In3Au3GaSb (R3m) by MACE-MPA-0 (machine-learned potential) -> volume 23.7 Å³/atom
monoclinic WMoO6 (P21/m, monoclinic), +2% biaxial strain in the (001) plane by r2SCAN+rVV10 -> volume 12.4 Å³/atom
trigonal magnesium orthosilicate (P-3m1, trigonal), at 7.5 GPa by MACE-MPA-0 (machine-learned potential) -> volume 10.2 Å³/atom; vs measured: Mg2SiO4 (Pnma) at ambient pressure: volume 10.37 Å³/atom (diffraction)
cubic Y3Au3Sb4 (I-43d, cubic), +2.4% biaxial strain in the (001) plane by PET-MAD-S 1.6 (machine-learned potential) -> volume 24.9 Å³/atom; vs measured: unstrained Y3Au3Sb4 (I-43d): volume 23.66 Å³/atom (diffraction)